Q: What does DFT (PBEsol) give for the Ga_Ge defect (site 1 of 2) in Ge3Si3N8 (space group C2, no. 5) (substitution level 1/6)?
A: The computed widest gap near the Fermi level is 2.889 eV and the computed gap between filled and empty levels is 0.000 eV.

Q: What does DFT (PBE) give for a neutral O vacancy in GeO2 (space group I41/amd) (30-atom cell) (remark: doubtful)?
A: The computed widest gap near the Fermi level is 1.427 eV and the computed gap between filled and empty levels is 1.427 eV.
In the lab, undoped GeO2 (rutile, P42/mnm) shows a band gap of 4.68 eV (10 K, optical absorption).

Q: What does hybrid DFT (HSE06) give for a neutral Ge vacancy (site 2 of 2) in GeSi2N4 (space group Pm) (28-atom cell)?
A: The computed widest gap near the Fermi level is 2.792 eV, the net spin moment of the cell is 4 μB and the largest spin moment on one atom is 0.742 μB.

Q: What does DFT (PBE) give for the neutral V_Ge defect in GeSi2O6 (space group C2, no. 5) (periodic cell with 36 atoms)?
A: The computed widest gap near the Fermi level is 3.606 eV and the computed gap between filled and empty levels is 0.348 eV.

Task: estimate the DFT (LDA) result for SnSi4Ge5 (space group Cm, no. 8) (remark: doubtful: the k-points may have missed a band edge, or a crossing of bands).
Answer: computed widest gap near the Fermi level 0.302 eV and computed gap between filled and empty levels 0.302 eV

Q: What does DFT (PBE) give for the neutral O_i defect in MgInAlO4 (space group R3m, no. 160) (periodic cell with 28 atoms)?
A: The computed widest gap near the Fermi level is 2.288 eV and the computed gap between filled and empty levels is 2.288 eV.

Task: estimate the DFT (r2SCAN) result for the neutral La_i defect in A-type La2O3 (periodic cell with 30 atoms) (remark: doubtful: the moment doesn't fit the electron count, so bands are partly filled on this k-mesh).
Answer: computed widest gap near the Fermi level 3.390 eV and computed gap between filled and empty levels 0.000 eV
Experiment gives undoped La2O3 (P-3m1) a band gap of 5.7 eV.

Task: estimate the vdW-DF result for the Cl_Br defect in NiBrI (space group R3m, no. 160) (substitution level 1/8).
Answer: computed widest gap near the Fermi level 0.342 eV and computed gap between filled and empty levels 0.342 eV

Task: estimate the PBE+D3(BJ) result for Sb substituting for Te in ZnTe (space group F-43m) (1 in 16).
Answer: computed widest gap near the Fermi level 1.275 eV and computed gap between filled and empty levels 0.000 eV
Measurements on undoped ZnTe (zincblende, F-43m) find a band gap of 2.3 eV.

Q: What does mBJ give for LaZnPO (space group P4/nmm, no. 129) (with -2.4% equibiaxial strain parallel to (001) in the ordered crystal's frame)?
A: The computed widest gap near the Fermi level is 1.587 eV and the computed gap between filled and empty levels is 1.587 eV.
As measured, unstrained LaZnPO (P4/nmm) has a band gap of 1.5 eV (approximate).

Task: estimate the DFT (PBE) result for Ge3Si (space group Cm, no. 8).
Answer: computed widest gap near the Fermi level 0.312 eV and computed gap between filled and empty levels 0.312 eV

Task: estimate the HSE06@PBE result for RbCaF3 (space group Pm-3m).
Answer: computed widest gap near the Fermi level 8.710 eV and computed gap between filled and empty levels 8.710 eV
Experimentally, it has a band gap of 10.8 eV (perovskite, impurity luminescence excitation spectrum).

Q: What does mBJ give for the neutral V_O defect (site 2 of 3) in GeSi3O8 (space group Cmmm, no. 65) (periodic cell with 24 atoms)?
A: The computed widest gap near the Fermi level is 4.328 eV and the computed gap between filled and empty levels is 4.328 eV.

Task: estimate the DFT (PBE) result for the Ge_Al defect (site 1 of 2) in Al4C3 (space group C2/m, no. 12) (doped at 1 in 16, biaxially strained by +1.2% in the (11-20) plane).
Answer: computed widest gap near the Fermi level 1.164 eV and computed gap between filled and empty levels 0.000 eV
As measured, undoped Al4C3 (R-3m) has a band gap of 2.3 eV (single crystal, optical absorption).

Q: What does DFT (PBEsol) give for the neutral Li_i defect in SnSi4C5 (space group P3m1, no. 156) (periodic cell with 30 atoms)?
A: The computed widest gap near the Fermi level is 0.425 eV and the computed gap between filled and empty levels is 0.000 eV.

Q: What does LAK give for the neutral V_Si defect (site 1 of 2) in SiO2 (space group P-1, no. 2) (periodic cell with 36 atoms)?
A: The computed widest gap near the Fermi level is 3.579 eV and the computed gap between filled and empty levels is 1.211 eV.
Experimentally, undoped SiO2 (phase not stated) has a band gap of 9.0 eV (indirect).